DFT results

* In2SeS, sheet: PBE (remark: without LO-TO splitting) highest optical phonon frequency at Γ 263 cm-1
* tetragonal GaAlP2 (space group P-4m2): rSCAN (remark: without LO-TO splitting) highest optical phonon frequency at Γ 439 cm-1
* GeSiO4 (space group P2): r2SCAN (remark: without LO-TO splitting) highest optical phonon frequency at Γ 1123 cm-1
* orthorhombic tantalum pentoxide (space group Cmmm), +2% [010] uniaxial strain: PET-OMAD-S (machine-learned potential) (remark: without LO-TO splitting) highest optical phonon frequency at Γ 797 cm-1
* trigonal Al4Se3S (space group P3m1), uniaxially strained by +1% along [11-20], zero transverse strain: PBE+D3(BJ) (remark: without LO-TO splitting) highest optical phonon frequency at Γ 468 cm-1
* tetragonal HgCs2F4 (space group I4/mmm), (001)-plane biaxial strain: +3%: LDA (remark: without LO-TO splitting) highest optical phonon frequency at Γ 384 cm-1
* 2H-WTe2 (space group P63/mmc): LDA (remark: without LO-TO splitting) highest optical phonon frequency at Γ 245 cm-1
* cubic PbNi2Ru (space group Fm-3m): vdW-DF (remark: without LO-TO splitting) highest optical phonon frequency at Γ 149 cm-1
* orthorhombic NbRuO4 (space group Cmmm): MACE-MPA-0 (machine-learned potential) (remark: without LO-TO splitting) highest optical phonon frequency at Γ 608 cm-1
* cubic RbCdCl3 (space group Pm-3m): PET-OMAD-S (machine-learned potential) (remark: without LO-TO splitting) highest optical phonon frequency at Γ 248 cm-1
* 2H-silver cobalt oxide (space group P63/mmc): PBEsol (remark: without LO-TO splitting) highest optical phonon frequency at Γ 644 cm-1
* niobium disulfide, sheet: PBEsol (remark: without LO-TO splitting) highest optical phonon frequency at Γ 405 cm-1
* tetragonal scandium tantalate (space group P-4m2): MACE-MPA-0 (machine-learned potential) (remark: without LO-TO splitting) highest optical phonon frequency at Γ 647 cm-1
* rhombohedral Mg2AsF (space group R3m): LDA (remark: doubtful; without LO-TO splitting) highest optical phonon frequency at Γ 352 cm-1
* B2 RuTi (space group Pm-3m), -1.2% [110] uniaxial strain: PBE (remark: without LO-TO splitting) highest optical phonon frequency at Γ 227 cm-1
* tetragonal MoZrN2 (space group P4/mmm): PBEsol (remark: without LO-TO splitting) highest optical phonon frequency at Γ 518 cm-1
* trigonal GeSi5 (space group P3m1): LDA (remark: without LO-TO splitting) highest optical phonon frequency at Γ 503 cm-1
* C40 tungsten disilicide, (0001)-plane biaxial strain: +2.4%: PBE (remark: without LO-TO splitting) highest optical phonon frequency at Γ 411 cm-1 [experiment: WSi2 (I4/mmm): highest zone-centre phonon 450 cm⁻¹ (film, Raman scattering)]
* ε-TiH2 (space group I4/mmm), +1% biaxial strain in the (110) plane: PET-OMat-S (machine-learned potential) (remark: without LO-TO splitting) highest optical phonon frequency at Γ 1280 cm-1
* MoS2, sheet, +2.4% biaxial strain in its plane: PBEsol (remark: without LO-TO splitting) highest optical phonon frequency at Γ 461 cm-1
* orthorhombic Zr4Hf3Si (space group Pmm2): MACE-MPA-0 (machine-learned potential) (remark: without LO-TO splitting) highest optical phonon frequency at Γ 220 cm-1
* triclinic Al2GaInSc8N12 (space group P-1), (001) plane strained biaxially by -4.5%, remaining dimensions unchanged: r2SCAN (remark: without LO-TO splitting) highest optical phonon frequency at Γ 803 cm-1
* monoclinic Al2Ga4N3P3 (space group Cm): MACE-MPA-0 (machine-learned potential) (remark: without LO-TO splitting) highest optical phonon frequency at Γ 583 cm-1
* anatase titanium dioxide, -2.25% [001] uniaxial strain: rev-vdW-DF2 (remark: without LO-TO splitting) highest optical phonon frequency at Γ 629 cm-1 [experiment: unstrained TiO2 (anatase, I41/amd): highest zone-centre phonon 639 cm⁻¹ (powder, Raman)]
* Sb2Te3, sheet, +0.8% uniaxial strain along a shortest lattice vector: LDA (remark: without LO-TO splitting) highest optical phonon frequency at Γ 182 cm-1
* 2H-tungsten disulfide, -2.25% [11-20] uniaxial strain: LDA (remark: without LO-TO splitting) highest optical phonon frequency at Γ 445 cm-1 [experiment: unstrained WS2 (P63/mmc): highest zone-centre phonon 438.3 cm⁻¹ (powder, 300 K, infrared reflectance)]
* orthorhombic InScN2 (space group Pmmn): PBE (remark: without LO-TO splitting) highest optical phonon frequency at Γ 550 cm-1
* rhombohedral HgCdSSe (space group R3m), -0.5% [0001] uniaxial strain: r2SCAN (remark: without LO-TO splitting) highest optical phonon frequency at Γ 258 cm-1
* Sc2InAlN4 (space group P2/m): PBE (remark: without LO-TO splitting) highest optical phonon frequency at Γ 661 cm-1
* tetragonal MoCdSr2S6 (space group I4/m): PET-OMat-S (machine-learned potential) (remark: without LO-TO splitting) highest optical phonon frequency at Γ 368 cm-1
* half-Heusler yttrium palladium bismuthide: PET-MAD-S 1.6 (machine-learned potential) (remark: without LO-TO splitting) highest optical phonon frequency at Γ 157 cm-1
* delta′-niobium nitride, (0001)-plane biaxial strain: +0.5%: PET-OMat-S (machine-learned potential) (remark: without LO-TO splitting) highest optical phonon frequency at Γ 641 cm-1